Simulation summary

hexagonal WReSe4 (space group P-6m2) / rev-vdW-DF2 / cell parameter a: 3.308 angstrom / cell length c: 12.93 angstrom / mass per unit volume: 9.296 g cm⁻³ / mean nearest-neighbour (NN) spacing: 2.539 angstrom
monoclinic Hf3Si3N8 (space group C2) / HSE06@PBE / theoretical minimum vertical band gap: 3.003 eV
double perovskite barium magnesium tungstate (space group Fm-3m) / PBEsol / cell parameter a: 8.072 angstrom / mass per unit volume: 7.311 g cm⁻³ / mean nearest-neighbour (NN) spacing: 2.135 angstrom / shortest W–X distance (X in the first shell): 1.934 angstrom / distance from W to its farthest first-shell neighbor: 1.934 angstrom [experimental value: a = 8.112 Å (diffraction)]
magnesium metagermanate ilmenite, uniaxially strained by +1.5% along [11-20] / PBE (remark: doubtful) / direction-averaged hole mass mh (harmonic mean): 2.043 m0
monoclinic hafnium titanate (space group C2/m), biaxially strained by -1.6% in the (001) plane / rev-vdW-DF2 / electron effective mass m*: 0.85 m0
trigonal lanthanum lutetium oxide (space group P3m1) / PET-OMat-S (machine-learned potential) / volume per atom: 15 Å³ per atom
orthorhombic Al4O5 (space group Cmcm), at 5 GPa / MACE-MPA-0 (machine-learned potential) / volume per atom: 10 Å³ per atom
orthorhombic Sc2InGaN4 (space group Pmm2), biaxially strained by +1% in the (001) plane / LDA / direction-averaged hole mass mh (harmonic mean): 0.600 m0